DFT results

| Compound | Space group | Functional | ΔH_f [eV/atom] | lab value |
|---|---|---|---|---|
| orthorhombic Pt3ReMo2 | Pmma | DFT-PBEsol | -0.28 | - |
| Ag7Cr4O16 | R-3m | DFT (r2SCAN) | -1.18 | - |
| CeBiHf10O24 | P1 | DFT (r2SCAN) | -3.52 | - |
| monoclinic TaHfLuO6 | Pc | hybrid DFT (HSE06) | -3.40 | - |
| orthorhombic Sn2Ca5As6 | Pbam | DFT (r2SCAN) | -1.04 | - |
| cubic Ti3ZrN4 | Pm-3m | r²SCAN+rVV10 | -1.95 | - |
| tetragonal RuZr5N3 | P4/mmm | DFT (r2SCAN) | -1.45 | - |
| tetragonal PtBi2O4 | P4/ncc | r²SCAN+rVV10 | -1.09 | - |
| monoclinic Zr9N11 | P2/m | DFT (r2SCAN) | -1.76 | - |
| tetragonal InZn4Mg11S16 | I4/mmm | DFT (r2SCAN) | -1.33 | - |
| rhombohedral Pd15La4Na | R3m | DFT (r2SCAN) | -0.68 | - |
| Ga4SbP3 | Pmn21 | r²SCAN+rVV10 | -0.40 | - |
| tetragonal CsTb7Ni4Cu12Si14Bi2 | P4/mmm | DFT (r2SCAN) | -0.64 | - |
| monoclinic LuLi2SiN3 | C2/m | DFT (r2SCAN) | -1.21 | - |
| trigonal SnSc5B8Sb | P3m1 | r²SCAN+rVV10 | -0.79 | - |
| rhombohedral Ru4AuNa3O12 | R3 | DFT (r2SCAN) | -1.18 | - |
| trigonal La2BaGeS2 | P-3m1 | DFT (r2SCAN) | -1.94 | - |
| triclinic Zn15Mg3Ge2F40 | P1 | hybrid DFT (HSE06) | -2.61 | - |
| monoclinic SnRh2Te | P2_1 | r²SCAN+rVV10 | -0.27 | - |
| cubic SnIrMn | F-43m | DFT (r2SCAN) | -0.33 | - |
| tetragonal vanadium carbide | P4/mmm | DFT (r2SCAN) | -0.37 | VC (NaCl type, Fm-3m): formation enthalpy -100.9 kJ/mol |
| monoclinic AlSiS3 | C2/m | optB86b-vdW | -0.87 | - |
| monoclinic TiZr2Hf2C3N2 | Cm | DFT (r2SCAN) | -1.41 | - |
| hexagonal boron nitride | P6_3/mmc | DFT (r2SCAN) | -1.38 | formation enthalpy -250 kJ/mol, or -1.3 eV/atom (298 K, NIST-JANAF thermochemical tables) |